Computed values

With AM05, we obtain for Ag4 Ge2 S4 Se1 Te1 (Cm) (remark: doubtful) an orientationally averaged effective hole mass (harmonic average) of 0.195 m_e.

With PBEsol, we obtain for C3 Cr1 Si1 Ti1 (P3m1) (remark: without LO-TO splitting) a highest Γ-point phonon frequency of 763 cm⁻¹.

Calculations on Bi1 La2 Te2 Y1 (Imm2) (+2.4% [001] uniaxial strain, lateral dimensions fixed) with PET-OMat-S (machine-learned potential) yield a strain energy per atom of 4.992 meV per atom and a uniaxial stress (+ tensile, − compressive) of 1.955 GPa.

Calculations on S4 Sc1 (P4/mcc) with r2SCAN yield a calculated density of 2.844 g/cm^3, an average nearest-neighbor distance of 2.179 Å, an a of 5.438 Å, a lattice parameter c of 6.838 Å and a mean S-site bond distance (CN = 7) of 2.782 Å.

With rev-vdW-DF2, we obtain for VPtS3Se (Pm) a net magnetic moment μ of 0.2 μ_B/atom.

Calculations on In1 Ir1 Li2 (I4/mmm) with SG4 yield a mean atomic volume of 15 A^3/atom. As measured, In1 Ir1 Li2 (Fm-3m) has a volume of 17.01 Å³/atom (diffraction).

Calculations on Ni2 Si2 W1 (I4/mmm) with SevenNet-l3i5 (machine-learned potential) (remark: without LO-TO splitting) yield a highest Γ-point phonon frequency of 626 cm⁻¹.

With r2SCAN+rVV10, we obtain for Ta1 Te4 W1 (Cmm2) a DOS within ~0.2 eV of EF of 0.488 states/eV per atom.

With PBEsol, we obtain for Al1 Au2 Ca2 Ga3 (Cm) a mean atomic volume of 19 A^3/atom.

Calculations on Ni2Pt7 (Fmmm) with PBEsol yield a calculated density of 19.38 g/cm^3, an average nearest-neighbor distance of 2.640 Å, an a of 3.852 Å, a unit-cell parameter b of 11.42 Å, a lattice parameter c of 11.56 Å and a mean Ni-site bond distance (CN = 12) of 2.677 Å.

With PBEsol, we obtain for Ir1 Ru5 (Amm2) a formation energy from the elements of 0.0 eV/atom.

With SevenNet-l3i5 (machine-learned potential), we obtain for Ag3 In1 Se2 (R32) a formation energy from the elements of 0.0 eV/atom.